[LAK] ZrTiPd2Cu2Al2 (space group P-4m2): density of electronic states g(E) within roughly 0.4 eV on either side of the Fermi level = 0.412 states/eV per atom
[DFT (PBEsol)] Ag4Cu (space group C2/c), (0 0 1) facet, slab thickness = 6.9 Å: E_vac − EF = 4.66 eV
[r2SCAN+rVV10] SnClI (space group Pnma), neutral antisite Sn on the Cl sublattice (SnCl), calculated in a cell of 24 atoms: mean radial shift ⟨Δr⟩ of the defect's first neighbours (negative if inward) = 0.136 angstrom, maximum host-atom displacement = 0.494 angstrom
[SevenNet-0 (machine-learned potential)] DyAgSb2 (space group P4/nmm): atomic volume = 24.6 Å³/atom [measured: volume = 23.78 Å³/atom (diffraction)]
[HSEsol] Fe6Co2PdNi3 (space group P2/m), neutral antisite Ni on the Fe sublattice (NiFe) (next to 3 Co, 4 Fe, 3 Ni and 2 Pd), calculated in a cell of 24 atoms (remark: doubtful: the cells may be in different spin or electronic states, so their differences needn't come from the stated change): density of electronic states g(E) within roughly 0.4 eV on either side of the Fermi level = 0.318 states/eV per atom, degree of spin polarisation around EF = -40.67 %, cell spin magnetic moment = 47.07 μB
[hybrid DFT (HSE06)] CdZnO2 (space group Pna2_1), (1 0 0) facet, slab thickness = 14.7 Å: calculated band gap = 1.68 eV
[DFT (PBEsol)] Sc2Te3 (space group C2/m): lowest optical phonon frequency at Γ (imaginary shown as negative) = 64.79 1/cm
[DFT (r2SCAN)] NaH3PNO3 (space group P6_3), Cd incorporated on the Na sublattice (CdNa), 1 out of 6 (remark: doubtful): lattice constant c = 6.109 angstrom